In experiments on Ba2YNbO6 (Fm-3m), the highest zone-centre phonon is 806 cm⁻¹ (powder, Raman). PBEsol, harmonic predicts that Ba₂YNbO₆ in Fm-3m has a minimum PBEsol ω_opt at Γ (< 0 if imaginary) of -102 1/cm, a PBEsol maximum zone-center phonon frequency without the nonanalytic term of 805 1/cm, a PBEsol-calculated frequency of the lowest-lying cell-doubling phonon (negative for an unstable mode) of -67 1/cm, a most negative imaginary-mode wavenumber calculated with the PBEsol functional (0 if none) of -102 1/cm, a maximum phonon frequency (PBEsol) of 805 1/cm and a PBEsol phonon frequency of the octahedral tilting mode (imaginary shown as negative) of -102 1/cm.

PBEsol, harmonic gives ThOF₂ in I4₁/amd (element: Th) a minimum PBEsol ω_opt at Γ (< 0 if imaginary) of 23 1/cm, a PBEsol maximum zone-center phonon frequency without the nonanalytic term of 585 1/cm, a PBEsol-calculated frequency of the lowest-lying cell-doubling phonon (negative for an unstable mode) of -33 1/cm, a most negative imaginary-mode wavenumber calculated with the PBEsol functional (0 if none) of -33 1/cm and a maximum phonon frequency (PBEsol) of 585 1/cm.

PBEsol, harmonic predicts that BaMg₂Sb₂ in I4/mmm (element: Ba) has a minimum PBEsol ω_opt at Γ (< 0 if imaginary) of 56 1/cm, a PBEsol maximum zone-center phonon frequency without the nonanalytic term of 261 1/cm, a PBEsol-calculated frequency of the lowest-lying cell-doubling phonon (negative for an unstable mode) of 28 1/cm, a most negative imaginary-mode wavenumber calculated with the PBEsol functional (0 if none) of 0 1/cm, a maximum phonon frequency (PBEsol) of 298 1/cm and an average phonon frequency (PBEsol) of 135 1/cm.

PBEsol, harmonic gives Sc2MgAl in Fm-3m a minimum PBEsol ω_opt at Γ (< 0 if imaginary) of 212 1/cm, a PBEsol maximum zone-center phonon frequency without the nonanalytic term of 284 1/cm, a PBEsol-calculated frequency of the lowest-lying cell-doubling phonon (negative for an unstable mode) of 87 1/cm, a most negative imaginary-mode wavenumber calculated with the PBEsol functional (0 if none) of 0 1/cm, a maximum phonon frequency (PBEsol) of 313 1/cm and an average phonon frequency (PBEsol) of 204 1/cm.

PBEsol, harmonic predicts that CaZn in Cmcm has a minimum PBEsol ω_opt at Γ (< 0 if imaginary) of 106 1/cm, a PBEsol maximum zone-center phonon frequency without the nonanalytic term of 187 1/cm, a PBEsol-calculated frequency of the lowest-lying cell-doubling phonon (negative for an unstable mode) of 54 1/cm, a most negative imaginary-mode wavenumber calculated with the PBEsol functional (0 if none) of 0 1/cm, a maximum phonon frequency (PBEsol) of 187 1/cm and an average phonon frequency (PBEsol) of 122 1/cm.

PBEsol, harmonic predicts that Na₃VO₄ in Pmn2₁ has a minimum PBEsol ω_opt at Γ (< 0 if imaginary) of 88 1/cm, a PBEsol maximum zone-center phonon frequency without the nonanalytic term of 832 1/cm, a PBEsol-calculated frequency of the lowest-lying cell-doubling phonon (negative for an unstable mode) of 44 1/cm, a most negative imaginary-mode wavenumber calculated with the PBEsol functional (0 if none) of 0 1/cm, a maximum phonon frequency (PBEsol) of 887 1/cm and an average phonon frequency (PBEsol) of 330 1/cm.

PBEsol, harmonic gives RbCu4Br5 in F-43m (element: Rb) a minimum PBEsol ω_opt at Γ (< 0 if imaginary) of -25 1/cm, a PBEsol maximum zone-center phonon frequency without the nonanalytic term of 215 1/cm, a PBEsol-calculated frequency of the lowest-lying cell-doubling phonon (negative for an unstable mode) of -26 1/cm, a most negative imaginary-mode wavenumber calculated with the PBEsol functional (0 if none) of -26 1/cm and a maximum phonon frequency (PBEsol) of 215 1/cm.

PBEsol, harmonic predicts that NaCu4S4 in C2/m has a minimum PBEsol ω_opt at Γ (< 0 if imaginary) of 57 1/cm, a PBEsol maximum zone-center phonon frequency without the nonanalytic term of 320 1/cm, a PBEsol-calculated frequency of the lowest-lying cell-doubling phonon (negative for an unstable mode) of 23 1/cm, a most negative imaginary-mode wavenumber calculated with the PBEsol functional (0 if none) of 0 1/cm, a maximum phonon frequency (PBEsol) of 327 1/cm and an average phonon frequency (PBEsol) of 182 1/cm.